Simulation summary

Co2HfO6 [P-31m] (double counting: following, bands: pbesol, kelvin: 600) was studied in PBEsol+DMFT at 600 K, paramagnetic, where its charge gap of the paramagnetic DMFT solution equals 0.0 eV, its m*/m_band (DMFT) equals 3.21, its linear specific-heat coefficient γ (DMFT, per f.u.) equals 85.5 mJ/(mol K²), its largest long-lived local moment of the paramagnet along a single axis from dynamical mean-field theory equals 0.90 μB and its largest equal-time local moment along one axis in DMFT equals 1.53 μB.
Within r2SCAN+rVV10, AuSbS3 [Pmmm] is found to have a mass density of 5.83 g/cm³, a signed distance to the hull of all other phases (positive above) of 214 meV/atom, a cohesive energy of 3.15 eV atom⁻¹ and a density of states at the Fermi level of 0.36 per eV per atom.
Ba2PtSiO6 [P212121] was studied in r²SCAN, where its net magnetization equals 0.00 μB per atom.
MgAl3GeN5 [P21] was studied in r²SCAN, where its signed distance to the hull of all other phases (positive above) equals 11 meV/atom.
Ti4VN4 [I4/m] was studied in r²SCAN, where its modulus of elasticity in shear equals 155 GPa and its modulus of elasticity in tension equals 377 GPa.
W3Be4B4 [Immm] was studied in r²SCAN, where its modulus of elasticity in shear equals 163 GPa and its modulus of elasticity in tension equals 400 GPa.
Within r²SCAN, YNiHfN3 [Pnma] is found to have a calculated minimum vertical gap between the valence and conduction bands of 0.22 eV.
Co7NiSi16 [Fm-3m] was studied in r2SCAN+DMFT at 600 K with a fixed double counting, where its magnetic-ion character at the poorer band edge in DMFT, set to 0 if gapless or if a wide band determines the gap equals 0.00 %.
Within r²SCAN, Li22Cu4O13 [C2/m] is found to have a modulus of elasticity in shear of 61 GPa and a modulus of elasticity in tension of 148 GPa.
Within r2SCAN+rVV10, Au2S [Pn-3m] (nonmagnetic calculation) is found to have a mean atomic volume of 24.1 Å^3/atom. Measurements on Au2S (Pn-3m) find a volume of 21.09 Å³/atom (diffraction).
Within r²SCAN, Y2TiO5 [C2/m] is found to have a net magnetization of 0.00 μB per atom.
Within r²SCAN, HfV2Co [Cm] is found to have a maximum local moment m_max of 1.75 μB, a magnetization of 0.01 T and an absolute value of the spin polarization at E_F of 3 %.
Within HSE06, K5Ag4TbCu4F32 [P4] is found to have a mass density of 3.65 g/cm³ and a signed distance to the hull of all other phases (positive above) of 32 meV/atom.
In4As2S3 [P1] was studied in r2SCAN+rVV10, where its mean atomic volume equals 26.8 Å^3/atom.
Within r²SCAN, Cu20Be6Si [Fm-3m] is found to have a net magnetization of 0.00 μB per atom.
Ni2CoMoO6 [Cc] was studied in r2SCAN+U, where its mean atomic volume equals 11.0 Å^3/atom.
Within r²SCAN, MgMn2Pd3 [P2/m] is found to have an E_form of -0.59 eV atom⁻¹.
Within r2SCAN+rVV10, ZrSn2Se6 [R-3m] is found to have a net magnetization of 0.00 μB per atom.
Within r²SCAN, the (100) surface of rock-salt RbF [Fm-3m] is found to have a surface energy of 0.19 J m⁻².
NaAuHfO3 [C2/m] was studied in r²SCAN, where its E_form equals -2.35 eV atom⁻¹.
Within PET-MAD, harmonic, on a structure that the potential relaxed and DFT didn't, AuInHfO5 [P4212] is found to have a wavenumber of the lowest-lying q = 0 optical phonon computed with an ML potential (negative for an unstable mode) of 57 cm-1, a highest Γ-point phonon frequency without LO-TO splitting (machine-learning potential) of 727 cm-1, a lowest vibrational wavenumber among modes that double the unit cell (machine-learned force field, negative when imaginary) of -44 cm-1, a frequency of the most unstable phonon mode with a machine-learned interatomic potential (negative, or 0 if all modes are stable) of -44 cm-1 and a maximum phonon frequency (machine-learning potential) of 736 cm-1.
A (10-14)-oriented surface of Zn2AuInO4 [R3m] was studied in r²SCAN (remark: may be polar), where its surface energy equals 1.21 J m⁻².
RhSbTeO6 [P-1] was studied in r2SCAN+rVV10, where its calculated minimum vertical gap between the valence and conduction bands equals 1.03 eV.
Within r²SCAN, Ba2AsI [R-3m] is found to have an E_form of -1.76 eV atom⁻¹.